Calculated properties

## rubidium magnesium hydride [Pm-3m]
DFT-r2SCAN results
ΔH_f: -0.33 eV atom⁻¹

## H2NaO4V [P212121]
DD-r2SCANH results
theoretical band-gap energy: 7.36 eV

## BiCl6LiMg [P312]
r2SCAN+rVV10 results
ΔH_f: -1.74 eV atom⁻¹

## CN6Ti4 [Immm]
DFT-r2SCAN results
ΔH_f: -1.34 eV atom⁻¹

## FeH7LaMg [R-3m]
DFT-HSE06 results
theoretical minimum vertical gap between the valence and conduction bands: 3.01 eV

## WC-type zirconium monotelluride
DFT-PBE results
ρ_calc: 7.49 g/cm^3
signed distance to the hull of all other phases (positive above): -25 meV atom⁻¹
cohesive energy: 5.21 eV atom⁻¹
density of states at the Fermi level: 0.12 per eV per atom

## CdGaS4Tl [I-4]
DFT-HSE06 results
theoretical minimum vertical gap between the valence and conduction bands: 2.18 eV

## zircon-type calcium chromate
r2SCAN+rVV10 results
average volume per atom: 13.4 Å^3/atom
experiment: volume = 13.89 Å³/atom (diffraction)